Computed values

crystal, symmetry, system, observed, theory, remark, result
ordered PtGe₀.₃₇₅Si₀.₆₂₅, Pm, +0.5% (001) biaxial strain, -, SevenNet-l3i5 (machine-learned potential), -, volume 16.1 A^3/atom
Co₂₁In₂Ge₆, Fm3̄m, -, -, DFT-PBE, -, volume 12.9 A^3/atom
Li₂CaMn₃O₈, R3̄m, -, -, DFT-PBE, -, volume 11.6 A^3/atom
CaGaAl₂As, P3m1, -1% [0001] uniaxial strain, -, DFT-PBE, -, a 4.239 Å; unit-cell parameter c 7.167 Å; density 3.554 g cm⁻³; mean NN distance 2.652 Å; shortest Ca nearest-neighbour distance 3.011 Å; maximum first-shell bond length around calcium 3.098 Å
MnTaO₂S₂, Pm, under an applied pressure of 8 GPa, -, PW91, -, DOS within ~0.2 eV of E_F 0.218 states/eV per atom; degree of spin polarisation around E_F 79.25 %; largest local magnetic moment (spin contribution) 3.700 Bohr magnetons
PtFeCo₃Ni₃, P4mm, -1% (001) biaxial strain, -, DFT-PBE, -, volume 11.6 A^3/atom
ordered Mg₀.₅Zn₀.₅O, P4̄m2, +1.2% (100) biaxial strain, -, DFT (LDA), doubtful, lowest optical phonon frequency at Γ (imaginary shown as negative) 189.5 1/cm
RuAl₂, I4/mmm, -, -, optB88-vdW, -, lowest optical phonon frequency at Γ (imaginary shown as negative) 240.9 1/cm
In₂AlP₂Sb, Imm2, -2% (001) biaxial strain, -, WC, -, E(ε) − E(0) 5.947 meV atom⁻¹; ⟨σ_∥⟩ (tension positive) -1.816 GPa
Rb₄NaFeO₄, Pmmn, -, -, PBE+U, -, ΔE_f -1.44 eV per atom
Ba₂TiNbO₆, P4/mmm, -, -, DFT (r2SCAN), doubtful: it includes the strain energy of another functional's geometry, ΔE_f -3.32 eV per atom
ordered AlP₀.₇₅As₀.₂₅, Cm, -, -, DFT-PBEsol, -, volume 21.0 A^3/atom
ScAgO3, Pm-3m, -, -, WC, doubtful, DOS within ~0.2 eV of E_F 0.243 states/eV per atom
clausthalite (lead(II) selenide), -, -, "shear modulus = 26.2 GPa (isotropic average of measured elastic constants), Young's modulus = 66.9 GPa (clausthalite), C11 = 124 GPa (cubic), C12 = 19 GPa (300 K), C44 = 16 GPa (cubic), Poisson's ratio = 0.29 (300 K, from measured sound speeds, ultrasonic pulse-echo)", DFT (r2SCAN), -, Hill shear modulus 29.70 GPa; Young's modulus (Voigt–Reuss–Hill average) 74.82 GPa; elastic constant C11 129.3 GPa; elastic constant C12 13.21 GPa; elastic constant C44 18.30 GPa; Poisson's ratio (Voigt–Reuss–Hill average) 0.260
CoPtAl₂, Imm2, -, -, DFT-PBE, -, ΔE_f -0.76 eV per atom
ScIn₂AlO₆, R3, under an applied pressure of 15 GPa, -, DFT-PBEsol, -, calculated E_g^dir 3.440 eV
ordered GaP₀.₅As₀.₅, Cmm2, -3% [100] uniaxial strain, -, GFN1-xTB (tight binding), -, E(ε) − E(0) 6.420 meV atom⁻¹; applied uniaxial stress (σ > 0 for tension) -3.024 GPa
ordered Ca₀.₅Sr₀.₅PtO₃, P6̄m2, -, -, MACE-MPA-0 (machine-learned potential), -, volume 14.2 A^3/atom
PtPdNi2, C2/m, -, -, DFT-PBEsol, -, DOS within ~0.2 eV of E_F 1.497 states/eV per atom; average Fermi velocity 2.565 10⁵ m/s; degree of spin polarisation around E_F -68.26 %; largest local magnetic moment (spin contribution) 0.775 Bohr magnetons
cubic CaTiO3, Pm-3m, -, "a = 3.897 Å (cubic perovskite); CaTiO3 (perovskite, Pnma): density = 4 g/cm³ (approximate)", DFT-PBE, -, density 3.854 g cm⁻³; mean NN distance 2.103 Å; a 3.884 Å; mean distance between the calcium site and the 12 closest atoms 2.746 Å
4H-silicon carbide, -, -, -, MACE-MPA-0 (machine-learned potential), -, relative total energy (P3m1 phase taken as zero) 1.40 meV atom⁻¹
SrAlP, P4/nmm, -, -, SevenNet-l3i5 (machine-learned potential), without LO-TO splitting, ω_max(Γ) 498 1/cm
SMoO₆, P2₁/m, -, -, DFT-PBEsol, -, mean distance between the sulfur site and the 5 closest atoms 1.633 Å
Fe₃GaO₆, R3, +1% (0001) biaxial strain, -, MACE-MPA-0 (machine-learned potential), -, E(ε) − E(0) 1.950 meV atom⁻¹; ⟨σ_∥⟩ (tension positive) 2.976 GPa